Simulation summary

Sn4CSi3 in Amm2, No. 38 | HSE06 | DOS within ~0.2 eV of E_F: 0.035 states/eV per atom
coronene (C24H12), under 1 GPa pressure | r2SCAN+D3(BJ) | calculated bandgap: 2.40 eV [measured: C24H12 (P21/c): optical gap = 2.8 eV (film, 100 nm, electron energy-loss spectroscopy)]
AuCu8 in I4/mmm | r2SCAN+SOC | cell volume per atom: 12.1 A^3/atom
WLuMg2O6 in C2/m, No. 12 | r2SCAN | calculated bandgap: 0.00 eV
Cd4In2AsPN8 in Pm | HSE06 | mass density: 6.722 g/cc | average distance from each atom to its closest neighbor: 1.901 angstrom | a: 5.555 angstrom | length of lattice vector b: 6.580 angstrom | unit cell dimension c: 6.065 angstrom | lattice angle β of the conventional cell: 90.13 °
TlHg2LiSe4 in I-42m, No. 121 | PBEsol | mass density: 6.908 g/cc | average distance from each atom to its closest neighbor: 2.578 angstrom | a: 6.067 angstrom | unit cell dimension c: 12.13 angstrom | ⟨d⟩ from the Se site to its 4 NNs: 2.628 angstrom
Ba4SbTe2Br in I4/mmm, No. 139 | r2SCAN+D3(BJ) (remark: doubtful: it includes the strain energy of another functional's geometry) | formation energy from the elements: -2.00 eV atom⁻¹
PdBaP in P63/mmc, No. 194 | MACE-MPA-0 (machine-learned potential) | elastic modulus C44: 24.78 GPa | Poisson's ratio (Hill): 0.320 | longitudinal wave speed c_L in a polycrystal: 4.083 km s⁻¹ | polycrystalline transverse sound velocity: 2.102 km s⁻¹ | elastic-constant Debye temperature T_D: 241.2 K
NbSc2NaO6 in R3, No. 146 | MACE-MPA-0 (machine-learned potential) | elastic modulus C44: 50.66 GPa | Poisson's ratio (Hill): 0.287 | longitudinal wave speed c_L in a polycrystal: 6.914 km s⁻¹ | polycrystalline transverse sound velocity: 3.779 km s⁻¹ | elastic-constant Debye temperature T_D: 540.5 K
Al3GaAsSb3 in P3m1, No. 156 | PBEsol | a: 4.264 angstrom | unit cell dimension c: 14.06 angstrom | mass density: 4.432 g/cc | average distance from each atom to its closest neighbor: 2.589 angstrom | d_min(Sb–first shell): 2.636 angstrom | longest Sb–neighbour distance in the first coordination sphere: 2.672 angstrom
δ-Al3Ni2 in P-3m1 | PBEsol | formation energy from the elements: -0.63 eV atom⁻¹ [measured: formation enthalpy = -282.6 kJ/mol, or -0.5858 eV/atom (δ)]
CrTa2HfC4 in C2/m, No. 12 | MACE-MPA-0 (machine-learned potential) | lowest zone-center optical phonon frequency (negative if imaginary): 55.12 cm^-1
MoCrTa4 in Amm2, No. 38 | MACE-MPA-0 (machine-learned potential) | formation energy from the elements: -0.06 eV atom⁻¹
CdPI in Cmcm | rVV10 | DOS within ~0.2 eV of E_F: 0.176 states/eV per atom | Hill-averaged shear modulus G_H: 8.35 GPa | VRH Young's modulus: 22.62 GPa | Poisson's ratio (Hill): 0.354
Cu12NbTi2 in I4/m, No. 87, under 5 GPa pressure | r2SCAN | change in cell volume: -2.831 %
Zn3Hg2S4Te in R3m, No. 160 | LDA | cell volume per atom: 22.1 A^3/atom
C4H9N7 in P21/m, No. 11 | r2SCAN+D3(BJ) | a: 6.959 angstrom | length of lattice vector b: 6.680 angstrom | unit cell dimension c: 7.628 angstrom | mass density: 1.462 g/cc | average distance from each atom to its closest neighbor: 1.133 angstrom | lattice angle β of the conventional cell: 96.40 ° [measured: a = 7.004, b = 7.018, c = 7.719 Å (single crystal, 273.15 K, single-crystal X-ray diffraction, on the paper's own axes)]
cesium lead bromide (CsPbBr3) in P4/mbm, No. 127 | PBEsol | calculated bandgap: 1.64 eV
K2Te5 in C2/m, No. 12 | HSE12s | calculated bandgap: 0.78 eV
Zn3MgS3Te in P3m1, No. 156, +2.25% [0001]/[1-100] shear strain | PET-MAD-S 1.6+D3(BJ) (machine-learned potential) | strain energy: 0.767 meV atom⁻¹ | τ_shear: 0.468 GPa
SiSeS in P-4m2 | r2SCAN+D3(BJ) | Hill-averaged shear modulus G_H: 20.07 GPa | VRH Young's modulus: 50.51 GPa | elastic modulus C11: 171.4 GPa | elastic modulus C12: -6.57 GPa | elastic modulus C13: 10.33 GPa
CBr2O4 in Pna21, No. 33 | rVV10 (remark: without LO-TO splitting) | ω_max(Γ): 1520 cm^-1
Al4ZnAs4Te in R3m, No. 160 | HSE06 | calculated direct gap E_g,dir: 2.160 eV | Hill-averaged shear modulus G_H: 39.36 GPa | VRH Young's modulus: 99.30 GPa | elastic modulus C11: 129.7 GPa | elastic modulus C12: 42.95 GPa | elastic modulus C13: 35.32 GPa
SrGe2I6 in C2/m, No. 12, -2% (001) biaxial strain | r2SCAN+rVV10 | cell volume per atom: 38.6 A^3/atom